Simulation summary

GeSi2C2 in R3m, at 6 gigapascals | LDA | computed band gap 0.00 eV
CeAlSn in I41md, biaxially strained by -0.8% in the (001) plane | PBEsol | computed band gap 0.00 eV
TaVS5 in Pmm2, +0.75% shear strain between [100] and [010] | PBE+D3(BJ) | computed band gap 0.00 eV
NiCo2Se4 in Fd-3m, keeping the NiCo2S4 lattice | PBEsol | computed band gap 0.00 eV
TiMo2NiGe8 in Pm, -3% biaxial strain in the (010) plane | PBE | computed band gap 0.00 eV
NbVSe2Te2 in P-6m2, at 3 gigapascals | PBE+D3(BJ) | computed band gap 0.00 eV
TaTi3Si4 in Pmmm, -3% uniaxial strain along [001], other dimensions held | PBEsol | computed band gap 0.00 eV
ZnTaO3 in Pm-3m | vdW-DF | computed band gap 0.00 eV
Ti2AuCuSi4 in P-4m2, at 10 gigapascals | PBE | computed band gap 0.00 eV
Ga3Al in P4/mmm | r2SCAN | computed band gap 0.00 eV
NiAs-type nickel bismuthide, uniaxial strain ∥ [0001]: -1% | r2SCAN+SOC | computed band gap 0.00 eV; vs experimental value: unstrained NiBi (B8_1, P63/mmc): band gap 0 eV (a metal, no gap)
CaPbZr2O6 in I-42m, keeping the SrPbZr2O6 lattice | PBEsol | computed band gap 3.23 eV
FePI in Pmn21, ε = +2% along [010], all other strain components zero | HSE06 | computed band gap 1.18 eV
NbPt6Si6 in P6/mmm, at 10 gigapascals | SCAN | computed band gap 0.00 eV
TaW5 in Cmmm, at 3 GPa | LDA | computed band gap 0.00 eV
In2TlScBr6 in Fm-3m, at 8 gigapascals | LDA | computed band gap 0.89 eV
PtNiO2 in R-3m | PBEsol (remark: not the ground state) | computed band gap 0.00 eV
A-type Lu2O3 in P-3m1 | revPBE | computed band gap 3.96 eV; vs experimental value: Lu2O3 (Ia-3): band gap 5.79 eV (optical spectra)
α-sodium cobalt oxide, uniaxial strain ∥ [1-100]: +2.4% | HSE06 | computed band gap 3.93 eV
cubic BaTiO3 in Pm-3m, +1% uniaxial strain along [110] | PBE0 | computed band gap 3.83 eV; vs experimental value: unstrained BaTiO3 (Pm-3m): band gap 3.41 eV (thermal gap from high-temperature equilibrium conductivity (above 600 C), conductivity minimum vs PO2)
NaNbSe2 in P63/mmc, biaxially strained by +1.2% in the (0001) plane | PBE0@PBE | computed band gap 1.48 eV
AlB5N6 in Amm2 | GFN1-xTB (tight binding) (remark: doubtful: it relaxed to a cell whose proportions differ from the given one's by over 8%) | computed band gap 1.00 eV
Rb4Au7Sn2 in R-3m, uniaxial strain ∥ [0001]: +1.5% | r2SCAN+D3(BJ) | computed band gap 0.00 eV
PbRu2HfO6 in P4/mmm | HSEsol | computed band gap 0.00 eV